Calculated properties

At the MS-B86bl level, trigonal Pt2Cd3 (No. 164) shows an average DOS within approximately ±0.2 eV of the Fermi level of 0.382 states/eV per atom.
At the GGA-PBEsol level, hexagonal YZrSnC (No. 187) shows a bulk modulus K of 110 GPa.
According to GGA-PBEsol, Ti3IrCo2 (P4/mmm) has a transverse wave speed cT in a polycrystalline solid of 2.531 km/s and a θD from elastic constants of 357.9 K.
According to DFT-LDA, trigonal SrHOBr (No. 156) has a volume per atom of 18 Å3/atom.
At the HSE level, trigonal ScAl5N6 (No. 156) (remark: doubtful) shows a hole effective mass (harmonic mean over directions) of 1.442 m_e.
According to r²SCAN, tetragonal LaRhNiGa2 (No. 119) has an electrical resistivity at 300 K of 39 μΩ·cm.
According to HSE, orthorhombic Bi2ZrO5 (No. 36) has a calculated energy gap of 3.8 eV.
According to r²SCAN, orthorhombic LaTlOSe2 (No. 39) has a volume per atom of 24 Å3/atom.
At the r²SCAN level, In2GaAlAs4 (P3m1) shows a volume per atom of 26 Å3/atom.
According to HISS, CaMgK2I6 (Pm) has a calculated energy gap of 4.3 eV.
At the GGA-PBEsol level, Ti2MoAlC2 (P63mc) shows a frequency of the lowest Γ-point optical mode (negative values denote imaginary frequencies) of 73.32 cm⁻¹, an ab-plane electron-phonon resistivity at 300 K of 30.55 μΩ·cm, a phonon contribution to the c-axis resistivity at 300 K of 65.70 μΩ·cm, an EPC constant λ of 0.289 and a mean free path of electrons at 300 K of 5.872 nm.
At the GGA-PBEsol level, tetragonal TaNi (No. 123) shows a directionally averaged resistivity–mean free path product of 5.716 10⁻¹⁶ Ω m², a resistivity–mean free path product in the basal plane of 5.436 10⁻¹⁶ Ω m², a ρλ along the c-axis of 6.374 10⁻¹⁶ Ω m², a Poisson's ratio νH in the Hill approximation of 0.378, a vL (polycrystal) of 4.611 km/s and a transverse wave speed cT in a polycrystalline solid of 2.041 km/s.
At the PET-OMat-S (machine-learned potential) level, triclinic CsYIn2I4Br2 (No. 1) (+1% uniaxial deformation along [001]) shows a volume per atom of 49 Å3/atom.
According to r²SCAN, tetragonal Zr2RuHg (No. 123) has a frequency of the lowest Γ-point optical mode (negative values denote imaginary frequencies) of 77.14 cm⁻¹.
At the r²SCAN level, monoclinic BeZn5S4Te2 (No. 8) shows a frequency of the lowest Γ-point optical mode (negative values denote imaginary frequencies) of 42.75 cm⁻¹, a one-third of the trace of the high-frequency dielectric tensor of 6.226 and a long-wavelength refractive index n∞ averaged over polarisation directions of 2.495.
At the MACE-MPA-0 (machine-learned potential) level, monoclinic TaNi5 (No. 12) shows a bulk modulus K of 209 GPa.
According to GGA-PBEsol, hexagonal YZn3N3 (No. 194) has a bulk modulus K of 157 GPa.
At the SevenNet-l3i5 (machine-learned potential) level, cubic AuAl (No. 198) shows a frequency of the lowest Γ-point optical mode (negative values denote imaginary frequencies) of 46.28 cm⁻¹.
At the HSE level, LiMgTlO3 (Imm2) shows a calculated minimum direct band gap of 2.715 eV.
At the HSE level, tetragonal Al7NP6 (No. 119) (lattice parameters set to Ga7NP6 values) shows a frequency of the lowest Γ-point optical mode (negative values denote imaginary frequencies) of 83.60 cm⁻¹.
According to WC, AuCuGa4 (P4/mmm) has an average DOS within approximately ±0.2 eV of the Fermi level of 0.298 states/eV per atom.
At the r²SCAN+rVV10 level, MgNi2Ga (P63/mmc) shows an average DOS within approximately ±0.2 eV of the Fermi level of 0.519 states/eV per atom.
According to PET-OMAD-S (machine-learned potential), rhombohedral CdInSbS (No. 160) has a bulk modulus K of 46 GPa.
According to GGA-PBEsol, cubic MgLaZnIn (No. 216) has a vL (polycrystal) of 3.730 km/s, a transverse wave speed cT in a polycrystalline solid of 1.905 km/s and a θD from elastic constants of 221.3 K.
According to GGA-PBEsol, orthorhombic Ti3Ru (No. 71) has an average DOS within approximately ±0.2 eV of the Fermi level of 1.100 states/eV per atom, a ⟨vF⟩ of 2.734 10⁵ m/s, a Hill shear modulus of 77.92 GPa, a Hill-averaged Young's modulus of 200.8 GPa, a Poisson's ratio νH in the Hill approximation of 0.289 and a vL (polycrystal) of 6.268 km/s.
At the r²SCAN level, PtNiCuAl3 (P4mm) shows an ab-plane electron-phonon resistivity at 300 K of 10.61 μΩ·cm, a phonon contribution to the c-axis resistivity at 300 K of 16.60 μΩ·cm, an EPC constant λ of 0.486 and a mean free path of electrons at 300 K of 13.20 nm.
According to r²SCAN+rVV10, monoclinic CdV2Te4 (No. 12) has a calculated energy gap of 0.0 eV.
According to HSE, α-PbBiVO5 (-0.5% uniaxial deformation along [001]) has a calculated energy gap of 4.0 eV.
According to PET-MAD-S 1.6 (machine-learned potential), Ba2Cd2Cu4ZnHg (C222) has a bulk modulus K of 53 GPa.
At the GGA-PBEsol level, cubic NaSrSb (No. 216) shows a Hill shear modulus of 14.39 GPa, a Hill-averaged Young's modulus of 36.46 GPa, an elastic tensor component C11 of 47.12 GPa, an elastic tensor component C12 of 15.60 GPa and an elastic tensor component C44 of 13.53 GPa.
At the HSE level, NiAg3 (Pm-3m) shows a ΔHf of 0.2 eV per atom.
According to r²SCAN-L, Cs2MgH4 (I4/mmm) has a volume per atom of 19 Å3/atom. Measurements on Cs2MgH4 (Pnma) find a volume of 23.59 Å³/atom (diffraction).